| Crystal | Symmetry | System | Theory | Remark | Result | experiment |
|---|---|---|---|---|---|---|
| Mg3Au | P63cm, No. 185 | - | DFT-r2SCAN | - | lattice constant a 8.058 Å; lattice constant c 8.482 Å | a = 8.072, c = 8.488 Å |
| aqueous conversion of [Cu(C3H4N2)2(H2O)4]²⁺ (octahedral, doublet, ligand bound by 2 ring N, protonated at ring N ×2) to [Cu(C3H4N2)2(H2O)3]²⁺ (square pyramidal, doublet, ligand bound by 2 ring N, protonated at ring N ×2) | - | balanced by liquid water; ligand, in any protonation state: pyrazole | PBE0-D3(BJ)/SMD//B3LYP-D4 with no outer waters | not checked against measurements | standard Gibbs energy change at 25 °C -0.9 kJ/mol | - |
| anatase polymorph of TiO2 doped substitutionally with 1 La (for Ti) and interstitially with 1 H per 16 formula units | - | stress-free Pm cell, most stable ordering found, in the frame of the ideal anatase cell with a ≤ b | r²SCAN+rVV10 | not checked against measurements | lattice constant a 3.777 Å; lattice constant b 3.787 Å; lattice constant c 10.007 Å; volume per formula unit 35.79 Å³; largest deviation of a cell angle from 90° 0.4 degrees | - |
| Al(N(CH3)2)3* + ScCl3* → Al(N(CH3)2)3Cl* + ScCl2* on the Al/Sc-terminated Al3Sc(111) surface | - | - | harmonic transition-state theory on r²SCAN+rVV10//rev-vdW-DF2 | the same calculation in rev-vdW-DF2 missed its lab check on barriers | log10 of the forward rate constant in s⁻¹ (200 °C, per site at unit coverages) -2.1; log10 of the forward rate constant in s⁻¹ (300 °C, per site at unit coverages) 0.4; log10 of the forward rate constant in s⁻¹ (400 °C, per site at unit coverages) 2.1; log10 of the backward rate constant in s⁻¹ (300 °C, per site at unit coverages) 9.1 | - |